Calculations on B2S3 in Cmc21 (+0.5% uniaxial strain along [100]) with PBEsol yield a V/N of 14.0 Å³/atom. Experimentally, unstrained B2S3 (P21/c) has a volume of 20.04 Å³/atom (diffraction). Calculations on monoclinic Rb₂BaThSe₄ in P2/m with r2SCAN yield an a-axis lattice constant of 8.007 angstrom, a b-axis lattice constant of 4.521 angstrom, a c of 8.351 angstrom, a volumetric mass density of 4.949 g/cm³, an average nearest-neighbor distance ⟨dNN⟩ of 3.117 angstrom and a lattice parameter β (conventional cell) of 108.1 °. With HSE12s, we obtain for tetragonal MgNi₂Al in P4/mmm ([110] axis strained uniaxially by +0.75%) a computed bandgap of 0.00 eV. Calculations on orthorhombic La₃Zn₂ in Immm with r2SCAN yield a N(E) within ~0.2 eV of EF of 1.194 states/eV per atom, an orientationally averaged unscreened plasma frequency of 3.070 eV and a (ρλ)_avg over directions of 16.25 10⁻¹⁶ Ω m². Calculations on LiIn2SbTe2 in I-4m2 with PET-OMAD-S (machine-learned potential) yield a minimum optical phonon frequency ω_min at the Γ point (imaginary modes negative) of 37.70 cm-1. Calculations on rhombohedral CsScO₂ in R3̄m with r2SCAN yield an electron effective mass m* of 0.44 m_0. Calculations on LiAlSe2 in P-4m2 with LMBJ (remark: doubtful) yield a harmonic mean of the directional hole effective masses of 1.148 m_0. With PBEsol, we obtain for GeHfN2O in Cm an incompressibility of 118 GPa. With MACE-MPA-0 (machine-learned potential), we obtain for orthorhombic MgHg₃O₄ in Cmcm (remark: doubtful: it relaxed to a cell whose proportions differ from the given one's by over 8%) a shear modulus (VRH average) of 13.30 GPa, a Hill-averaged Young's modulus of 37.73 GPa, a Poisson's ratio (Hill) of 0.418, a longitudinal sound velocity vl (polycrystalline) of 3.397 km s⁻¹, a shear sound speed (polycrystalline) of 1.272 km s⁻¹ and a Debye temperature ΘD from the average sound velocity of 165.8 K. With LDA, we obtain for Pt3Cd2 in P-3m1 a computed bandgap of 0.00 eV. With r2SCAN, we obtain for orthorhombic Hg₃ZnS₂Te₂ in Amm2 a max. Γ phonon freq. (computed cell) of 243.7 cm-1. With PET-OMat-S+D3(BJ) (machine-learned potential), we obtain for monoclinic TiSe₂I₂ in C2/m a minimum optical phonon frequency ω_min at the Γ point (imaginary modes negative) of 50.34 cm-1. Calculations on Al2O3 in R3m (+2.4% biaxial strain in the (10-10) plane) with r2SCAN yield a computed bandgap of 4.89 eV. Experiment gives unstrained Al2O3 (R-3c) a band gap of 9.0 eV. With MACE-MPA-0 (machine-learned potential), we obtain for rhombohedral Mg₂AsI in R3m a minimum optical phonon frequency ω_min at the Γ point (imaginary modes negative) of 54.99 cm-1. With MACE-MPA-0 (machine-learned potential), we obtain for trigonal TiPd₂O₆ in P3̄1m a minimum optical phonon frequency ω_min at the Γ point (imaginary modes negative) of 166.5 cm-1. With GW (G0W0 from r2SCAN), we obtain for orthorhombic Au₃TaSe₂Te₂ in Cmm2 a computed Eg (direct) of 1.795 eV. With r2SCAN, we obtain for Ba2LuPO6 in Fm-3m a V/N of 12.6 Å³/atom. With PBEsol, we obtain for rhombohedral HfTiCN in R3m (using the VTiCN cell parameters) a basal-plane resistivity scaling figure of merit (ρ0λ) of 8.688 10⁻¹⁶ Ω m² and a ρ0λ along c of 8.056 10⁻¹⁶ Ω m². With HSE06, we obtain for tetragonal NbMoN in P4/nmm an incompressibility of 323 GPa. With OFR2, we obtain for TiRu3RhAl3 in Amm2 a heat of formation of -0.83 eV per atom. With rVV10, we obtain for monoclinic Sb₆S₃Se₂Te₄ in Cm (remark: doubtful: the gap is so narrow that the bands may be crossed or inverted) a computed bandgap of 0.13 eV. With PBEsol, we obtain for trigonal Ti₂PtAl₃ in P3m1 a N(E) within ~0.2 eV of EF of 0.632 states/eV per atom. With r2SCAN, we obtain for hexagonal GdCuO₂ in P6₃/mmc (pressure: 1.5 GPa) a minimum optical phonon frequency ω_min at the Γ point (imaginary modes negative) of 26.87 cm-1. Calculations on trigonal ZrPd₂P₂ in P3̄m1 with HISS yield a N(E) within ~0.2 eV of EF of 0.528 states/eV per atom. With r2SCAN+rVV10, we obtain for VSn2I6 in C2/m a minimum optical phonon frequency ω_min at the Γ point (imaginary modes negative) of 17.42 cm-1. With r2SCAN, we obtain for PbGeSi in C2/m (on the lattice of SnGeSi) a computed bandgap of 0.00 eV. Calculations on orthorhombic CaY₂O₄ in Cmcm with HSE06+BSE yield a RI at 589 nm (incl. excitons) of 2.052. Calculations on rhombohedral Cd₂Fe₃Si in R3̄m (biaxially strained by +1.6% in the (0001) plane) with r2SCAN yield a N(E) within ~0.2 eV of EF of 0.484 states/eV per atom, a spin polarisation near the Fermi level of -39.58 %, a highest spin magnetic moment among all atomic sites of 2.688 μ_B and an average in-plane stress (tensile positive) of 3.308 GPa. Calculations on MgIn2Se4 in I-42m (+0.8% biaxial strain in the (110) plane) with r2SCAN yield a V/N of 29.1 Å³/atom. Calculations on Ti4MoPd3 in P4/mmm with PBEsol yield a heat of formation of -0.46 eV per atom. With r2SCAN+D3(BJ), we obtain for hexagonal FrScSe₂ in P6₃/mmc a minimum optical phonon frequency ω_min at the Γ point (imaginary modes negative) of 36.62 cm-1, a direction-averaged optical dielectric constant of 6.135, a long-wavelength index of refraction (isotropic average) of 2.477 and a birefringence Δn (ne − no) of -0.202. With PBEsol, we obtain for cubic VRh₂Ga in Fm3̄m a minimum optical phonon frequency ω_min at the Γ point (imaginary modes negative) of 138.7 cm-1.